Simulation summary

DFT (PBE) gives HfTiV<sub>2</sub>O<sub>8</sub> (space group Cmm2, No. 35) (+2.4% uniaxial strain parallel to [100]) a lattice constant a of 6.682 Å, a lattice constant b of 6.635 Å, a lattice constant c of 5.968 Å, a density of 5.726 g/cm³, a mean distance to the nearest neighbour of 1.913 Å and a shortest distance from V to its first shell of neighbours of 1.835 Å.
DFT (PBEsol) gives rock-salt NaH ((001) in-plane biaxial strain of -0.75%) a density of 1.462 g/cm³, a mean distance to the nearest neighbour of 2.379 Å, a shortest distance from Na to its first shell of neighbours of 2.379 Å, a longest distance from Na to its first shell of neighbours of 2.407 Å and a strain normal to the (001) plane of 0.390 %. In the lab, unstrained NaH (Fm-3m) shows a density of 1.36 g/cm³ (298 K).
EAM (force field) gives WMo (space group Cmmm) (+2% biaxial strain in the (100) plane) a lowest optical phonon at the zone centre (negative if imaginary) of 144.0 cm⁻¹.
PBE+U gives AgMnTaO<sub>4</sub> (space group P4<sub>3</sub>22, No. 95) a volume of 13.8 Å³/atom.
DFT (r2SCAN) gives SiGe7 (space group Pmm2) a lowest optical phonon at the zone centre (negative if imaginary) of 80.51 cm⁻¹.
MACE-MPA-0 (machine-learned potential) gives Sc2InN3 (space group Immm) a bulk modulus of 173 GPa.
AM05 predicts that InAgO (space group P4/mmm) has a density of states within about 0.2 eV of the Fermi level of 0.168 states/eV per atom and a mean Fermi velocity of 7.079 10⁵ m/s.
DFT (PBE) predicts that L12 NiPt<sub>3</sub> ((110) in-plane biaxial strain of -1.2%) has a density of 18.60 g/cm³, a mean distance to the nearest neighbour of 2.707 Å, a shortest distance from Pt to its first shell of neighbours of 2.707 Å and a longest distance from Pt to its first shell of neighbours of 2.774 Å.
DFT (PBE) predicts that cubic perovskite NaTaO<sub>3</sub> (at 8 GPa) (remark: doubtful) has a hole mass (harmonic mean over directions) of 1.511 m_e.
PW91 predicts that MgCdHg2Se4 (space group Pmm2) (remark: doubtful: it includes the strain energy of another functional's geometry) has a formation energy of -0.56 eV/atom.
DFT-LDA predicts that CoNiSi<sub>4</sub> (space group C2/m, No. 12) ((001) in-plane biaxial strain of +1%) has a longest distance from Co to its first shell of neighbours of 2.310 Å and a strain normal to the (001) plane of -0.982 %.
DFT (PBE) gives HfZrTi<sub>2</sub>O<sub>8</sub> (space group Pm, No. 6) a volume of 19.0 Å³/atom.
PW91 predicts that SrFeO<sub>2</sub> (space group P4/mmm, No. 123) has a volume of 14.0 Å³/atom. Experiment gives SrFeO2 (P4/mmm) a volume of 13.84 Å³/atom (diffraction).
DFT (PBEsol) predicts that MgAg<sub>2</sub> (space group P6<sub>3</sub>/mmc, No. 194) (remark: doubtful: the k-mesh, or the interpolation on it, may be too coarse) has a density of states within about 0.4 eV of the Fermi level of 0.375 states/eV per atom.
PET-OMat-S (machine-learned potential) gives ZnSiN<sub>2</sub> (space group R3m, No. 160) a volume of 10.8 Å³/atom.
PET-MAD-S 1.6+D3(BJ) (machine-learned potential) gives InGaAlN3 (space group P3m1) a volume of 12.3 Å³/atom.